When BaSrHf2O6 (space group P4/mmm) (+3% biaxial strain in the (001) plane) is calculated with DFT-PBEsol, the lattice parameter a is 4.249 Å, the c is 8.148 Å, the theoretical density is 7.653 g/cm³, the mean nearest-neighbour (NN) spacing is 2.249 Å, the shortest O–X distance (X in the first shell) is 2.014 Å and the largest O–ligand distance in the first coordination shell is 2.125 Å.
We ran DFT-r2SCAN on C49 hafnium digermanide ((001)-plane biaxial strain: +1%) and found that its lattice parameter a is 3.823 Å, its b-axis length is 15.14 Å, its c is 3.722 Å, its theoretical density is 9.980 g/cm³, its mean nearest-neighbour (NN) spacing is 2.672 Å and its shortest Ge–X distance (X in the first shell) is 2.585 Å. When HfGe2 (Cmcm) is measured, a = 3.815, b = 15.004, c = 3.78 Å (diffraction, on the paper's own axes).
When FeCoSn2 (space group P6/mmm) is calculated with DFT-PBE, the lattice parameter a is 5.286 Å, the c is 8.712 Å, the theoretical density is 8.322 g/cm³, the mean nearest-neighbour (NN) spacing is 2.619 Å, the shortest Fe–X distance (X in the first shell) is 2.643 Å and the largest Fe–ligand distance in the first coordination shell is 2.717 Å.
When IrMoO₅ (space group Amm2) ((001)-plane biaxial strain: -1.2%) is calculated with DFT-r2SCAN, the lattice parameter a is 3.717 Å, the b-axis length is 3.875 Å, the c is 12.45 Å, the theoretical density is 6.819 g/cm³, the mean nearest-neighbour (NN) spacing is 1.870 Å and the shortest Ir–X distance (X in the first shell) is 1.859 Å.
We ran DFT-PBEsol on In₄PAs₂Sb (space group Pm) ((001)-plane biaxial strain: -1.5%) and found that its lattice parameter a is 7.416 Å, its b-axis length is 4.276 Å, its c is 7.592 Å, its theoretical density is 5.559 g/cm³, its mean nearest-neighbour (NN) spacing is 2.607 Å and its shortest P–X distance (X in the first shell) is 2.548 Å.
When Gd₃Ru₈B₂C₄ (space group Fmmm) is calculated with PBE+U, the lattice parameter a is 5.474 Å, the b-axis length is 9.738 Å and the c is 16.99 Å.
We ran r2SCAN+rVV10 on alpha-Hg2MoO4 (space group C2/c) (+1.6% uniaxial strain along [001]) and found that its lattice parameter a is 8.695 Å, its b-axis length is 11.51 Å, its c is 4.974 Å, its theoretical density is 8.240 g/cm³, its mean nearest-neighbour (NN) spacing is 1.913 Å and its shortest O–X distance (X in the first shell) is 1.748 Å.
We ran DFT-PBEsol on AgCuMn₂Sb₂ (space group P4̄m2) ((001)-plane biaxial strain: +0.75%) and found that its lattice parameter a is 3.977 Å, its c is 6.727 Å, its theoretical density is 8.192 g/cm³, its mean nearest-neighbour (NN) spacing is 2.705 Å, its shortest Ag–X distance (X in the first shell) is 2.805 Å and its largest Ag–ligand distance in the first coordination shell is 2.887 Å.
We ran DFT-PBEsol on Ca2TiVO6 (space group P4/mmm) (at 3 GPa) and found that its lattice parameter a is 3.778 Å, its c is 7.574 Å, its theoretical density is 4.224 g/cm³, its mean nearest-neighbour (NN) spacing is 2.038 Å, its shortest Ti–X distance (X in the first shell) is 1.889 Å and its largest Ti–ligand distance in the first coordination shell is 1.921 Å.
We ran DFT-PBEsol on CaSrHf2O6 (space group P4/mmm) (at 2.5 GPa) and found that its lattice parameter a is 4.058 Å, its c is 8.114 Å, its theoretical density is 7.217 g/cm³, its mean nearest-neighbour (NN) spacing is 2.191 Å, its shortest Hf–X distance (X in the first shell) is 2.013 Å and its largest Hf–ligand distance in the first coordination shell is 2.045 Å.
When V₆Cu₂CO (space group P4/mmm) ((001)-plane biaxial strain: +1.5%) is calculated with DFT-PBE, the lattice parameter a is 3.984 Å, the c is 7.746 Å, the theoretical density is 6.222 g/cm³, the mean nearest-neighbour (NN) spacing is 2.126 Å, the shortest O–X distance (X in the first shell) is 1.934 Å and the largest O–ligand distance in the first coordination shell is 1.992 Å.
When westerveldite (iron arsenide) is calculated with DFT-PBEsol, the lattice parameter a is 5.382 Å, the b-axis length is 3.219 Å, the c is 5.960 Å, the theoretical density is 8.410 g/cm³ and the mean nearest-neighbour (NN) spacing is 2.304 Å. When it is measured, a = 5.442, b = 3.373, c = 6.028 Å (orthorhombic MnP-type, 300 K, Pnma setting, diffraction, on the paper's own axes) and the density is 7.83 g/cm³.
When PdNiGe₂ (space group P2₁/c) ((001)-plane biaxial strain: +1.5%) is calculated with DFT-PBE, the lattice parameter a is 7.160 Å, the b-axis length is 5.690 Å, the c is 7.047 Å, the theoretical density is 8.346 g/cm³, the mean nearest-neighbour (NN) spacing is 2.446 Å and the shortest Ni–X distance (X in the first shell) is 2.413 Å.
When VPtTe4 (space group P2/m) (at 2 GPa) is calculated with DFT-PBEsol, the lattice parameter a is 5.561 Å, the b-axis length is 3.791 Å, the c is 6.797 Å, the theoretical density is 8.768 g/cm³, the mean nearest-neighbour (NN) spacing is 2.668 Å and the shortest Pt–X distance (X in the first shell) is 2.655 Å.
When Li₄GeCO₆ (space group C2) is calculated with DFT-r2SCAN, the lattice parameter a is 9.376 Å, the b-axis length is 5.314 Å, the c is 5.654 Å, the theoretical density is 2.955 g/cm³, the mean nearest-neighbour (NN) spacing is 1.638 Å and the lattice angle β of the conventional cell is 123.8 °.
We ran DFT-PBE on LaYRu₄Sb₄ (space group C2/m) (+1.5% uniaxial deformation along [001]) and found that its lattice parameter a is 11.92 Å, its b-axis length is 4.405 Å, its c is 9.000 Å, its theoretical density is 8.493 g/cm³, its mean nearest-neighbour (NN) spacing is 2.750 Å and its shortest Ru–X distance (X in the first shell) is 2.569 Å.
When SbGaS₂Te (space group Imm2) is calculated with DFT-r2SCAN, the lattice parameter a is 7.264 Å, the b-axis length is 8.893 Å, the c is 9.603 Å, the theoretical density is 4.103 g/cm³, the mean nearest-neighbour (NN) spacing is 2.441 Å and the shortest Sb–X distance (X in the first shell) is 2.551 Å.
When defect chalcopyrite zinc indium telluride ((001)-plane biaxial strain: +1.6%) is calculated with DFT-PBE, the lattice parameter a is 6.349 Å, the c is 12.43 Å, the theoretical density is 5.339 g/cm³, the mean nearest-neighbour (NN) spacing is 2.752 Å, the shortest Te–X distance (X in the first shell) is 2.710 Å and the largest Te–ligand distance in the first coordination shell is 2.860 Å. As measured, unstrained ZnIn2Te4 (I-4) has a density of 5.82 g/cm³ (direct experimental density, not x-ray). As measured, unstrained ZnIn2Te4 (defect chalcopyrite, I-4) has a = 6.122, c = 12.24 Å (298 K).
We ran DFT-PBEsol on Zn₂SeTe (space group R3m) ((0001)-plane biaxial strain: +1.2%) and found that its lattice parameter a is 4.191 Å, its c is 80.39 Å, its theoretical density is 5.498 g/cm³, its mean nearest-neighbour (NN) spacing is 2.508 Å, its shortest Te–X distance (X in the first shell) is 2.595 Å and its largest Te–ligand distance in the first coordination shell is 2.630 Å.
We ran DFT-PBEsol on antifluorite copper(I) sulfide and found that its lattice parameter a is 5.478 Å, its theoretical density is 6.432 g/cm³ and its mean nearest-neighbour (NN) spacing is 2.372 Å. Experiment gives Cu2S (Fm-3m) a = 5.725 Å (high digenite, cubic) and a density of 5.6 g/cm³ (β, cubic CaF2 type).
We ran DFT-PBEsol on GaAlN₂ (space group Pm) ((100)-plane biaxial strain: -1.5%) and found that its lattice parameter a is 5.103 Å, its b-axis length is 2.881 Å, its c is 7.061 Å, its theoretical density is 5.985 g/cm³, its mean nearest-neighbour (NN) spacing is 2.030 Å and its shortest Ga–X distance (X in the first shell) is 2.054 Å.
When Ti₃NbO₈ (space group P2/m) ((100)-plane biaxial strain: +1.5%) is calculated with DFT-PBE, the lattice parameter a is 4.623 Å, the b-axis length is 3.027 Å, the c is 9.560 Å, the theoretical density is 4.524 g/cm³, the mean nearest-neighbour (NN) spacing is 1.987 Å and the shortest O–X distance (X in the first shell) is 1.957 Å.
When ScInO₃ (space group R3c) is calculated with DFT-PBE, the lattice parameter a is 5.458 Å, the c is 14.61 Å, the theoretical density is 5.490 g/cm³ and the mean nearest-neighbour (NN) spacing is 2.090 Å.
When orthorhombic silicon diselenide ((100)-plane biaxial strain: -0.5%) is calculated with r2SCAN+D3(BJ), the lattice parameter a is 5.962 Å, the b-axis length is 9.623 Å, the c is 5.810 Å, the theoretical density is 3.707 g/cm³, the mean nearest-neighbour (NN) spacing is 2.279 Å and the shortest Si–X distance (X in the first shell) is 2.279 Å. Experiment gives SiSe2 (Ibam) a = 6.003 Å (quoted from Pearson's Handbook, on the paper's own axes). Experiment gives unstrained SiSe2 (Ibam) a density of 3.65 g/cm³.